Calculated properties

Nb4Sn4S11ClSe4 (space group P3m1, no. 156) / PBE (remark: doubtful) / density of states within about 0.4 eV of the Fermi energy: 0.360 states/eV per atom
V3GeN(110) surface (space group Cmcm, no. 63), 8.6 Å slab / r2SCAN / density of states within about 0.2 eV of the Fermi energy: 0.786 states/eV per atom
Ga4TeSeS2 (space group Cm, no. 8), two-dimensional crystal, 1-layer-thick film / LDA (remark: doubtful) / electron affinity (EA): 4.48 eV
BaSn intermetallic (space group Cmcm, no. 63), (001)-oriented surface, 9.5 Å slab / PBE / computed energy band gap: 0.00 eV
GeSb2SeTe3 (space group Cm, no. 8), two-dimensional crystal, 2 ML / rev-vdW-DF2 (remark: doubtful) / workfunction: 4.72 eV
ordered Hf0.5Ti0.5S2 (space group P-3m1, no. 164), neutral hafnium self-interstitial (Hf_i), 24 atoms per supercell / LAK (remark: doubtful) / total magnetization of the cell: 0.316 μB / largest on-site spin moment: 0.090 μB
tantalum tungsten silicide (TaWSi4) (space group Cmmm, no. 65), (010)-oriented surface, 15.9 Å slab / r2SCAN+SOC / density of states within about 0.2 eV of the Fermi energy: 0.298 states/eV per atom
Ni4Al3Sn intermetallic (space group Im-3m, no. 229), neutral aluminum-on-nickel antisite defect (Al_Ni), 32 atoms per supercell, pure elements as reference / PBEsol (remark: doubtful) / ΔE_f: 2.02 eV
CoAl6 intermetallic (space group C2/m, no. 12), (100)-oriented surface, 8.6 Å slab / PBEsol / density of states within about 0.2 eV of the Fermi energy: 0.471 states/eV per atom
GeCSi6 (space group R3, no. 146) / r2SCAN / density of states within about 0.4 eV of the Fermi energy: 0.112 states/eV per atom
Bi3SbS3Te3, neutral vacant sulfur site (Va_S) (next to 4 Bi and 2 Sb) in a sheet, 20 atoms per supercell / RPBE (remark: doubtful) / electron affinity (EA): 4.31 eV
yttrium scandium nitride (YScN2) (space group C2/m, no. 12), (010)-oriented surface, 8.3 Å slab / MACE-MPA-0 (machine-learned potential) / surface energy: 2.23 J/m^2
TaSiC2 (space group P3m1, no. 156), neutral carbon-on-silicon antisite defect (C_Si) (site 1 of 2), +1.5% biaxial epitaxial strain on (0001) (ordered-phase indexing), 32-atom simulation cell / PBE / density of states within about 0.4 eV of the Fermi energy: 0.285 states/eV per atom
BaPd2SbBi (space group Pmm2) / PBE / density of states within about 0.2 eV of the Fermi energy: 0.558 states/eV per atom
ZrTiSe2Te2, sheet / rSCAN / density of states within about 0.4 eV of the Fermi energy: 0.267 states/eV per atom
gold indium antimonide (Au2In3Sb) (space group R3m, no. 160), neutral vacant gold site (Va_Au) (next to 7 In and 1 Sb), biaxially strained by +2% in the (0001) plane (ordered-cell indices), supercell of 24 atoms, chemical potentials of the pure elements / PET-MAD-S 1.6 (machine-learned potential) / ΔE_f: 0.80 eV
ordered K0.5Na0.5F (space group R-3m, no. 166) / PBEsol / heat of formation: -2.69 eV atom⁻¹
Sb2SeTe2(010) surface (space group Cm, no. 8), 4.2 Å slab / PBE / computed energy band gap: 1.47 eV; vs measured: bulk Sb2SeTe2 (alloy, R-3m): band gap = 0.38 eV (4.2 K, infrared transmission)
titanium molybdenum carbide (TiMoC) (space group P3m1, no. 156), (11-20)-oriented surface, 4.5 Å slab / PBE / workfunction: 3.53 eV
Ge4SSeTe2 (space group P2_1/m, no. 11), two-dimensional crystal, 1-layer-thick film / HSE06 / electron affinity (EA): 3.49 eV
lithium aluminum sulfide (LiAlS2) (space group P3m1, no. 156), (11-20)-oriented surface, 5.6 Å slab / PBE (remark: doubtful: it includes the strain energy of another functional's geometry) / surface energy: 0.33 J/m^2
NaCl-type LaSe(110) surface, 12.8 Å slab / PBEsol / workfunction: 2.45 eV
titanium tantalum germanide (TiTaGe2) (space group Amm2, no. 38), (010)-oriented surface, 8.9 Å slab / LDA / avg. NN distance r_NN: 2.608 Å / slab thickness d between the centres of the outermost atoms: 7.238 Å / shortest interatomic distance: 2.558 Å
Mg2ZnSi3N6 (space group Cm, no. 8) / PBE+D3(BJ) / ε(0): 9.7
Ga3P2As (space group P3m1, no. 156), aluminum dopant on a gallium site (Al_Ga) (next to 4 P), 1 in every 12 substituted / PBEsol (remark: doubtful) / substitution energy: -0.33 eV
B2 PtAl (space group Pm-3m), (110) surface, 8.7 Å film / LDA / surface energy: 1.38 J/m^2
ordered Cd0.2Hg0.8S (space group I-4m2, no. 119), neutral cadmium self-interstitial (Cd_i), 30 atoms per supercell / PBEsol / computed electronic gap between occupied and empty levels: 0.000 eV
BaAl4 intermetallic (space group I4/mmm, no. 139), (100)-oriented surface, 6.8 Å slab / WC (remark: doubtful: it includes the strain energy of another functional's geometry) / surface energy: 0.98 J/m^2
ordered Hf0.5Ti0.5N(110) surface (space group P4/mmm, no. 123), 4.4 Å slab / LDA (remark: doubtful: the k-mesh, or the interpolation on it, may be too coarse) / density of states within about 0.2 eV of the Fermi energy: 0.545 states/eV per atom
hafnium tantalum molybdenum silicide (HfTaMoSi6) (space group P2, no. 3), lead dopant on a tantalum site (Pb_Ta), 1 in every 4 substituted / PBEsol / a: 4.781 Å / lattice parameter b: 6.683 Å / lattice constant c: 4.782 Å / average distance from the dopant site to its 10 nearest neighbors: 2.879 Å / relative change in mean atomic volume: 2.898 %
cadmium sulfide (CdS) (space group Imm2, no. 44), manganese dopant on a cadmium site (Mn_Cd), biaxial ε_∥ = -1% on (110), doping level 1/16 / SevenNet-l3i5 (machine-learned potential) / substitution energy: -0.02 eV
Sn2Ge2SeTe3 (space group Cm, no. 8) / PBE / bulk elastic modulus: 30 GPa